In experiments on unstrained Rb2KInF6 (Fm-3m), the volume is 18.78 Å³/atom (298 K, diffraction). DFT-r2SCAN predicts that cubic Rb$_{2}$KInF$_{6}$ (biaxial ε$_{∥}$ = +3.6%, (001) plane) has a volume of 20.2 Å³/atom.
rev-vdW-DF2 predicts that rhenium ditelluride (P$\bar{3}$m1, #164) has a volume of 25.3 Å³/atom.
MACE-MPA-0 (machine-learned potential) gives ordered CaCd$_{3}$Si$_{0.5}$Ge$_{0.5}$ (P4mm, #99) (-2.4% [001] uniaxial strain) a volume of 24.4 Å³/atom.
rigid-ion Morse (force field) predicts that ordered Zr$_{0.5}$Ti$_{0.5}$O$_{2}$ (I$\bar{4}$m2, #119) (biaxial ε$_{∥}$ = +1.6%, (001) plane) has a volume of 13.1 Å³/atom.
Experimentally, Si (Fd-3m) at ambient pressure has a volume of 20.02 Å³/atom (300 K, diffraction). PET-MAD-S 1.6 (machine-learned potential) gives open-framework silicon (Si24) (at 4 GPa) a volume of 20.8 Å³/atom.
MACE-MPA-0 (machine-learned potential) predicts that Fe2PdPt3Ni2 (Pmmm) has a volume of 13.7 Å³/atom.
PET-MAD-S 1.6 (machine-learned potential) gives Lu$_{6}$AuIn (Pm$\bar{3}$, #200) a volume of 24.8 Å³/atom.
PBEsol+D3(BJ) gives BaBiO$_{2}$Br (I4mm, #107) (+2% [110] uniaxial strain) a volume of 21.5 Å³/atom.